First-principles data

r2SCAN predicts that Pd3Ag5 (R-3m) has a magnetic moment of 0.00 μB/atom. r²SCAN+rVV10 gives CoC2N4H2 (Pnnm) a theoretical band gap of 0.87 eV. r2SCAN predicts that Ca$_{2}$GaGeN (P2$_{1}$/m) has a density of 3.90 g/cm³, an energy above competing phases of -25 meV/atom and a cohesive energy of 3.99 eV/atom. r2SCAN gives the (010) surface of ZrGe$_{2}$ (zirconium digermanide) (Cmcm) (remark: on (010), next to Ge and Zr) a barrier to splitting gaseous H2 in r2SCAN of 0.63 eV, a barrier to splitting adsorbed H2 in r2SCAN of 0.71 eV, a transition-state energy for splitting H2 in r2SCAN of 0.63 eV and an energy of H2's fragments side by side in r2SCAN of 0.49 eV. r2SCAN predicts that Hf$_{2}$NZr (Cmmm) has a formation energy of -1.05 eV/atom. r²SCAN+rVV10 predicts that Ruddlesden-Popper Ba$_{2}$O$_{4}$Zr (I4/mmm) has a volume of 16.8 Å³/atom. When Ba2O4Zr (I4/mmm) is measured, the volume is 17.16 Å³/atom (diffraction). r²SCAN+rVV10 predicts that a neutral Cd monovacancy in Cd$_{5}$Se$_{4}$Te (Imm2) (cadmium chemical potential at its upper limit) has a formation energy of 2.85 eV. r2SCAN predicts that Cl$_{3}$K$_{2}$Na (P-3m1) has a density of 2.06 g/cm³, an energy above competing phases of 17 meV/atom and a cohesive energy of 3.29 eV/atom. r2SCAN predicts that the CaCu5-type Pt$_{5}$Sr (11-20) surface has a work function of 4.44 eV. r²SCAN+rVV10 gives nickeline (NiAs) (P63/mmc) a bulk modulus of 154 GPa. r²SCAN+rVV10 gives Bi$_{2}$CdSr (P4/nmm) a density of 8.28 g/cm³, a cohesive energy of 2.69 eV/atom and a states at Fermi level of 0.217 per eV per atom. In experiments on Bi2CdSr (SrZnBi2 type, I4/mmm), the density is 8.35 g/cm³ (single crystal, X-ray density, X-ray diffraction). HSE06 gives B$_{6}$GaO$_{18}$ScSr$_{6}$ (R-3) a theoretical least direct gap of 6.77 eV, a theoretical band gap with spin-orbit coupling of 6.67 eV, a density of 4.31 g/cm³ and an energy above competing phases of 2 meV/atom. the study of a defect (r²SCAN, against HSE06's band edges, with one trapped carrier's self-interaction removed) gives a Si-for-As substitution in AlAsSeZn (R3m) a defect's formation energy in mid-gap, under the growth that favours it of 0.87 eV. r2SCAN predicts that the (111) surface of C15 CaIr2 (Fd-3m) has an adsorption energy of whole N2 in r2SCAN of -1.46 eV. the study of adsorption in HSE06+D4 (starting from r²SCAN+rVV10's structures) predicts that the AlInSb$_{2}$ (112) surface (P-4m2) has an adsorption energy of O by HSE06+D4 of -0.02 eV, an adsorption energy of S by HSE06+D4 of -0.59 eV and an adsorption energy of O less that of S by HSE06+D4 of 0.568 eV. r2SCAN gives the IrMg$_{3}$O$_{6}$ (10-17) surface (R3) (remark: may be polar) a surface energy of 1.32 J/m2.